Calculations on Ni2Pd2GeSi3 (Pm) with PET-OMat-S (machine-learned potential) yield a shear modulus (Hill average) of 51.80 GPa, a Young's modulus (Hill average) of 138.6 GPa, a Poisson's ratio (Hill average) of 0.338, a longitudinal speed of sound in a polycrystal of 5.420 km/s, a transverse speed of sound in a polycrystal of 2.682 km/s and an elastic Debye temperature of 371.5 K.
With PBE, we obtain for InGaPSb (Pmm2) a formation energy of -0.15 eV per atom.
With r2SCAN, we obtain for W2GeSi3 (I41md) (uniaxially strained by +2% along [001]) a lattice constant a of 4.571 Å, a lattice constant c of 16.10 Å, a density of 10.36 g/cm³, a mean distance to the nearest neighbour of 2.621 Å, a shortest distance from Si to its first shell of neighbours of 2.610 Å and a longest distance from Si to its first shell of neighbours of 2.742 Å.
Calculations on Co2SrP4 (Fddd) with PBE yield a lattice constant a of 5.199 Å, a lattice constant b of 9.341 Å and a lattice constant c of 19.14 Å.
Calculations on HgAg5SbO6 (P-31c) (under biaxial strain of -1.2% in the (11-20) plane) with PBE yield an energy relative to the unstrained cell of 1.864 meV/atom and a mean in-plane stress, positive in tension of -1.546 GPa.
With r2SCAN, we obtain for WHfN2 (P-6) a density of states within about 0.4 eV of the Fermi level of 0.142 states/eV per atom.
Calculations on FeMn2Rb2O4 (C2/c) with r2SCAN yield a computed gap between filled and empty bands at the mesh's k-points, which can be wider than the band gap (0 if under 0.1 eV) of 0.71 eV.
With PET-OMat-S (machine-learned potential), we obtain for SnSi5C6 (P3m1) (remark: without LO-TO splitting) a highest zone-center phonon frequency of 906 cm⁻¹.
With PBEsol, we obtain for NbLi2AsO6 (R3) (uniaxially strained by +3% along [0001]) an energy relative to the unstrained cell of 2.652 meV/atom and a uniaxial stress, positive in tension of 3.174 GPa.
Calculations on GeSc2SeTe3 (Imm2) (+1.5% [001] uniaxial strain, lateral dimensions fixed) with MACE-MPA-0 (machine-learned potential) yield an energy relative to the unstrained cell of 0.918 meV/atom and a uniaxial stress, positive in tension of 0.660 GPa.
With PBEsol, we obtain for NbTa4C5 (R-3m) a density of states within about 0.2 eV of the Fermi level of 0.339 states/eV per atom.
With PBE, we obtain for AgCsF3 perovskite a lattice constant a of 6.544 Å, a lattice constant c of 8.772 Å, a density of 5.266 g/cm³ and a mean distance to the nearest neighbour of 2.336 Å. Experiment gives it a = 6.489, c = 8.52 Å (powder, X-ray diffraction).
Calculations on RuTiNb2O8 (P2/m) with PBE yield a formation energy of -2.36 eV per atom.
With PBE, we obtain for ZnBa (Pm-3m) a density of 4.865 g/cm³, a mean distance to the nearest neighbour of 3.555 Å, a lattice constant a of 4.105 Å and a mean distance from the Ba site to its 8 nearest neighbours of 3.555 Å. In experiments on it, a = 4.09 Å (CsCl type).
Calculations on Pb2SiSe4 (P21/c) (+2% uniaxial strain along [001]) with r2SCAN yield a computed smallest direct gap of 2.076 eV.
Calculations on AlCd2Pd (Pm) with MACE-MPA-0 (machine-learned potential) yield a shear modulus (Hill average) of 20.50 GPa, a Young's modulus (Hill average) of 54.77 GPa, a Poisson's ratio (Hill average) of 0.336, a longitudinal speed of sound in a polycrystal of 3.284 km/s, a transverse speed of sound in a polycrystal of 1.633 km/s and an elastic Debye temperature of 203.2 K.
Calculations on copper gallium oxide (P3m1) with PBE+D3(BJ) yield a lattice constant a of 3.212 Å, a lattice constant c of 15.75 Å, a density of 5.850 g/cm³, a mean distance to the nearest neighbour of 1.923 Å and a shortest distance from Cu to another atom of 1.855 Å. Experiment gives CuGaO2 (R-3m) a density of 6.034 g/cm³ (X-ray).
Calculations on SnGe2C (P3m1) with LDA yield a density of states within about 0.2 eV of the Fermi level of 0.434 states/eV per atom and a mean Fermi velocity of 7.381 10⁵ m/s.
Calculations on Zn17Y2 (R-3m) (uniaxially strained by +2.4% along [0001]) with PET-OMat-S (machine-learned potential) yield a volume of 16.3 Å³ per atom. Experiment gives unstrained Zn17Y2 (R-3m) a volume of 16.07 Å³/atom (diffraction).
Calculations on monoclinic ZrO2 (P21/c) with r2SCAN yield a computed band gap of 4.12 eV. Experiment gives it a band gap of 5.5 eV.
With rVV10+U, we obtain for a nanosheet of NiCuO4 a computed band gap of 0.00 eV.
Calculations on AlGa2P3 (C2221) with HSE06@PBE yield a computed band gap of 2.31 eV.
Calculations on wurtzite cadmium selenide (P63mc) (biaxially strained by +1.5% in the (0001) plane, cell otherwise fixed) with SevenNet-0+D3(BJ) (machine-learned potential) (remark: without LO-TO splitting) yield a highest zone-center phonon frequency of 171 cm⁻¹.
With GFN1-xTB (tight binding), we obtain for 4H-carbon (remark: without LO-TO splitting) a highest zone-center phonon frequency of 1325 cm⁻¹. As measured, C (diamond, Fd-3m) has a highest zone-centre phonon of 1332 cm⁻¹ (single crystal, T2g, Raman).